Calculated properties

formula	symmetry	case	theory	remark	result	experiment
Al3N2As	Imm2	-	PBE+D4	-	density of states within about 0.2 eV of the Fermi level 0.141 states/eV per atom	-
Mg2Al5	I4/mmm, No. 139	under uniaxial strain of +2.4% in the [110] direction	PBEsol	-	lattice constant a 2.950 Å; lattice constant c 28.85 Å; density 2.429 g/cm³; mean distance to the nearest neighbour 2.876 Å; shortest distance from Mg to its first shell of neighbours 2.950 Å; longest distance from Mg to its first shell of neighbours 3.036 Å	-
InGa3TeSe3	P3m1, No. 156	under uniaxial strain of +1% in the [11-20] direction	PBE+D3(BJ)	-	lattice constant a 3.901 Å; lattice constant c 16.36 Å; density 5.267 g/cm³; mean distance to the nearest neighbour 2.544 Å; shortest distance from In to its first shell of neighbours 2.614 Å; longest distance from In to its first shell of neighbours 2.786 Å	-
Li2NbBiO6	R-3, No. 148	+2.25% biaxial strain parallel to (0001), zero out-of-plane strain	PBEsol	-	hole mass (harmonic mean over directions) 2.273 m_e	-
ordered W0.5Mo0.5Se2	P-6m2, No. 187	[1-100], [11-20] shear strain component = +1.2%	GW (G₀W₀@PBEsol)	-	calculated smallest direct gap 1.764 eV	unstrained W0.5Mo0.5Se2 (alloy, P63/mmc): smallest direct gap 1.56 eV (optical absorption at room temperature)
HfSSe	-	sheet	PET-MAD-S 1.6 (machine-learned potential)	-	lowest optical phonon at the zone centre (negative if imaginary) 116.2 cm⁻¹	-
AgAu2In	F-43m, No. 216	-	SevenNet-0 (machine-learned potential)	-	elastic constant C11 76.07 GPa; elastic constant C12 102.3 GPa; elastic constant C44 12.31 GPa	-
HoCoGa4	Cmcm, No. 63	-	PBE	4f levels left out	calculated gap between filled and empty bands at the mesh's k-points, which can be wider than the band gap (0 if under 0.1 eV) 0.00 eV	-